When K3LaI6 [Fm-3m] (on the lattice of K3LaBr6) is calculated with r2SCAN meta-GGA, the mean distance to the nearest neighbour is 3.245 Å and the mean distance from the I site to its 2 nearest neighbours is 2.998 Å. When B2 MgAg [Pm-3m] is calculated with optB88-vdW, the density of states within about 0.2 eV of the Fermi level is 0.278 states/eV per atom and the mean Fermi velocity is 13.59 10⁵ m/s. We ran r2SCAN meta-GGA on InGa2AlSb4 [Pmm2] (at 2 GPa) and found that its longest distance from Ga to its first shell of neighbours is 2.645 Å and its change in volume is -3.524 %. We ran DFT-LDA on SnGe2SiO8 [Cmmm] (-1.5% uniaxial strain along [100]) and found that its calculated band gap is 1.81 eV. When Ge3Si5 [Cm] (at 8 GPa) is calculated with HSE06@PBE, the calculated smallest direct gap is 1.081 eV. When Li6SiMoO8 [Pm] (+3% biaxial strain in the (001) plane, other dimensions held) is calculated with GGA-PBE, the mean distance to the nearest neighbour is 1.807 Å, the shortest distance from Si to its first shell of neighbours is 1.665 Å and the longest distance from Si to its first shell of neighbours is 1.676 Å. We ran SevenNet-l3i5 (machine-learned potential) on TiNiSi4 [F222] (remark: doubtful: it relaxed to a cell whose proportions differ from the given one's by over 8%) and found that its lowest optical phonon at the zone centre (negative if imaginary) is 69.26 cm⁻¹. When PdNi7Ge4Si4 [Pm] (-0.8% uniaxial strain along [001]) is calculated with GGA-PBEsol, the volume is 12.8 Å³/atom. When Pb2HfTiO6 [P4mm] (+2% biaxial strain in the (001) plane) is calculated with GGA-PBE, the volume is 14.0 Å³/atom. Measurements on HgTe (zincblende, F-43m) find a density of 8.21 g/cm³. When wurtzite mercury telluride is calculated with DFT-LDA, the lattice constant a is 4.557 Å, the lattice constant c is 7.481 Å, the density is 8.101 g/cm³, the mean distance to the nearest neighbour is 2.794 Å, the shortest distance from Hg to its first shell of neighbours is 2.794 Å and the longest distance from Hg to its first shell of neighbours is 2.800 Å. When Mg2LiNi3In2 [P-4m2] is calculated with GGA-PBE, the energy of formation is -0.22 eV/atom. We ran GGA-PBE on TiSiO4 [F-43m] and found that its mean electron mass is 3.84 m_e. When Sc5Al2N7 [R-3m] is calculated with GGA-PBE (remark: doubtful: the gap is so narrow that the bands may be inverted), the mean electron mass is 0.30 m_e. Experiment gives unstrained NaBr (Fm-3m) a static permittivity of 6.4. We ran GGA-PBE on rock-salt sodium bromide (+2.4% biaxial strain in the (001) plane) and found that its static permittivity is 8.1. When wurtzite GaN [P63mc] is calculated with PET-OMat-S (machine-learned potential), the lowest optical phonon at the zone centre (negative if imaginary) is 147.0 cm⁻¹. We ran r2SCAN meta-GGA on Cu6ZnBi [Pmm2] and found that its density of states within about 0.2 eV of the Fermi level is 0.280 states/eV per atom.